At the GGA-PBEsol level, Cr2MoCo5 (space group Cmmm) shows a bulk modulus of 285 GPa.

According to EAM (force field), Au$_{2}$Pd$_{2}$Mo (space group P-3m1) has a bulk modulus of 153 GPa.

According to SevenNet-0+D3(BJ) (machine-learned potential), HgMgS$_{2}$ (space group Pmc2$_{1}$) has a bulk modulus of 56 GPa.

According to PET-OMat-S (machine-learned potential), Bi$_{2}$FeZr$_{3}$Hf$_{3}$ (space group P-62m) has a bulk modulus of 101 GPa.

At the PET-OMAD-S (machine-learned potential) level, SnAu$_{3}$Pd$_{4}$ (space group I4/mmm) shows a bulk modulus of 167 GPa.

According to SevenNet-l3i5 (machine-learned potential), Al$_{2}$Mg$_{3}$Co$_{6}$Si (space group Immm) has a bulk modulus of 150 GPa.

At the MACE-MPA-0 (machine-learned potential) level, La5Ag3 (space group P4/mmm) shows a bulk modulus of 35 GPa.

According to PET-OMAD-S (machine-learned potential), Nb$_{2}$TaSi$_{5}$Ge (space group P1) has a bulk modulus of 165 GPa.

At the SevenNet-l3i5 (machine-learned potential) level, Rh4CuNi3Al4 (space group Amm2) shows a bulk modulus of 118 GPa.

At the GGA-PBEsol level, MoTa$_{2}$ (space group P4/nmm) shows a bulk modulus of 229 GPa.

According to MACE-MPA-0 (machine-learned potential), Ta$_{7}$ZrC$_{4}$ (space group P3m1) has a bulk modulus of 259 GPa.

At the GGA-PBEsol level, HgGa2Se2 (space group C2/m) shows a bulk modulus of 21 GPa.

According to HSE, AuCu$_{2}$La (space group Cmcm) has a bulk modulus of 73 GPa.

When SrMoO4 (I41/a) is measured, the bulk modulus is 71 GPa (scheelite, powder, 300 K, high-pressure x-ray diffraction). According to PET-OMat-S (machine-learned potential), scheelite-type SrMoO4 (space group I41/a) has a bulk modulus of 63 GPa.

At the GGA-PBEsol level, BaSn5Te6 (space group C2/m) shows a bulk modulus of 43 GPa.

At the MACE-MPA-0 (machine-learned potential) level, AuMoTi$_{2}$ (space group P4/mmm) shows a bulk modulus of 155 GPa.

According to SevenNet-0 (machine-learned potential), Zr$_{3}$HfY$_{3}$LaO$_{14}$ (space group R-3m) has a bulk modulus of 161 GPa.

According to PET-OMAD-S (machine-learned potential), InAg$_{2}$Au$_{3}$ (space group P2/m) (remark: doubtful) has a bulk modulus of 119 GPa.

At the MACE-MPA-0 (machine-learned potential) level, Y$_{2}$Sr$_{2}$O$_{5}$ (space group C2/m) shows a bulk modulus of 105 GPa.

According to r²SCAN, CuRhIrBa (space group R3m) has a bulk modulus of 89 GPa.

At the rVV10 level, CdPb$_{2}$O$_{2}$I$_{2}$ (space group C2/m) shows a bulk modulus of 34 GPa.

According to GGA-PBEsol, Ni$_{3}$CoFe$_{6}$ (space group P4mm) has a bulk modulus of 201 GPa.

According to GGA-PBEsol, TiPt2Zn2 (space group C2/m) has a bulk modulus of 185 GPa.

According to PET-MAD-S 1.6 (machine-learned potential), AgCu8 (space group R-3) has a bulk modulus of 128 GPa.

At the PET-MAD-S 1.6+D3(BJ) (machine-learned potential) level, Sc$_{3}$LuC$_{2}$F$_{4}$ (space group Cm) (remark: doubtful: it relaxed to a cell whose proportions differ from the given one's by over 8%) shows a bulk modulus of 89 GPa.

At the HSE level, SrLiSb (space group P4/nmm) shows a bulk modulus of 35 GPa.

According to PET-OMAD-S (machine-learned potential), Ga$_{7}$InP$_{5}$As$_{3}$ (space group Cm) has a bulk modulus of 71 GPa.

According to HSE, CdMgSe$_{2}$ (space group I-42d) has a bulk modulus of 49 GPa.

At the r²SCAN level, MgZn2HgSTe3 (space group Amm2) shows a bulk modulus of 47 GPa.

According to MACE-MPA-0 (machine-learned potential), V5Ru6Si (space group Cmmm) has a bulk modulus of 240 GPa.

According to MACE-MPA-0 (machine-learned potential), AlNiPt$_{2}$Co$_{2}$ (space group C2/m) has a bulk modulus of 209 GPa.

According to GGA-PBEsol, V3Al2C (space group P4132) has a bulk modulus of 199 GPa.